First-principles data

tetragonal Cd4Se5Sn (I-4)
functional: DFT-r2SCAN
volume: 30.5 Å³/atom

monoclinic Ag2BaS2Se2Sn (C2), under biaxial strain of -1% in the (001) plane
functional: TM
volume: 25.7 Å³/atom

orthorhombic gallium tantalate (Cmmm)
functional: DFT-HSE06
volume: 10.9 Å³/atom

orthorhombic scandium(III) telluride (Immm)
functional: PET-OMAD-S (machine-learned potential)
volume: 28.7 Å³/atom
experiment: Sc2Te3 (Fddd): volume 29.41 Å³/atom (298 K, diffraction)

tetragonal Ca2HSb (P4/nmm)
functional: DFT-r2SCAN
volume: 22.9 Å³/atom

tetragonal ordered MgS0.8Te0.2 (I-4m2), under biaxial strain of +2% in the (001) plane
functional: r²SCAN+D3(BJ)-ATM
volume: 24.4 Å³/atom

orthorhombic Mo3Ru (Immm)
functional: optPBE-vdW
volume: 15.5 Å³/atom

monoclinic Ca2Ge3 (C2/m)
functional: DFT-PBEsol
volume: 23.6 Å³/atom

orthorhombic Pb3S2Se2Sn (Cmmm), at a pressure of 6 GPa
functional: DFT (LDA)
volume: 23.6 Å³/atom

AgAlTe2O8 (C2/m)
functional: DFT-PBEsol
volume: 14.4 Å³/atom

quaternary Heusler CoMnNiSn
functional: r²SCAN+rVV10
volume: 13.6 Å³/atom

tetragonal In2NiPdZn2Zr2 (P-4m2)
functional: BEEF-vdW
volume: 17.8 Å³/atom

monoclinic arsenic (C2/m)
functional: r²SCAN+D4
volume: 21.9 Å³/atom
experiment: As (R-3m): volume 21.53 Å³/atom (diffraction)

rhombohedral Cu6S7SeSnW (R3m)
functional: DFT-HSE06
volume: 20.7 Å³/atom

IrO2 (P42/mnm)
functional: SCAN+rVV10
volume: 10.6 Å³/atom
experiment: volume 10.68 Å³/atom (diffraction)

monoclinic lanthanum yttrium oxide (P2/m)
functional: DFT-r2SCAN
volume: 15.1 Å³/atom

SrCu2SiSe4 (I-42m)
functional: MACE-MPA-0 (machine-learned potential)
volume: 22.9 Å³/atom

orthorhombic zinc sulfide (Pmmn)
functional: DFT-PBEsol
volume: 21.0 Å³/atom
experiment: ZnS (4-layer polytype, P63mc): volume 19.81 Å³/atom (diffraction)

orthorhombic Rh2Ta (Cmcm), under biaxial strain of -2.4% in the (010) plane
functional: r²SCAN+SOC
volume: 14.7 Å³/atom

AgAuIn2Bi2 (F222)
functional: vdW-DF-C09
volume: 24.8 Å³/atom

monoclinic Bi2CdSe2Te2 (C2)
functional: DFT-r2SCAN
volume: 32.1 Å³/atom

cubic AgPd2Zn (Fm-3m)
functional: PET-OMAD-S (machine-learned potential)
volume: 14.7 Å³/atom

InBr (Cmcm)
functional: DFT-PBEsol
volume: 30.2 Å³/atom
experiment: volume 32.67 Å³/atom (diffraction)

tetragonal GaGeNaS4 (I-4)
functional: PET-OMAD-S (machine-learned potential)
volume: 23.9 Å³/atom

elpasolite AlF6K2Na
functional: MS-B86bl
volume: 14.5 Å³/atom
experiment: volume 13.36 Å³/atom (diffraction)

cubic Co4Nb3Si4Ta (P-43m)
functional: M06-SX
volume: 14.4 Å³/atom

Mg6CuGa2 (P-62m)
functional: PET-OMat-S (machine-learned potential)
volume: 19.4 Å³/atom

hexagonal N3NbTa2 (P-62c)
functional: r²SCAN-L
volume: 11.5 Å³/atom

tetragonal KLiMgTe2 (I-4m2)
functional: N12-SX
volume: 30.5 Å³/atom

orthorhombic germanium carbide (Imm2)
functional: DFT-PBEsol
volume: 12.1 Å³/atom

tetragonal CoSc4 (I4/m), under biaxial strain of +0.5% in the (100) plane
functional: DFT-PBEsol
volume: 20.1 Å³/atom

monoclinic Ag2GeHgSe3Te (Cm), at a pressure of 3 GPa
functional: DFT (LDA)
volume: 24.2 Å³/atom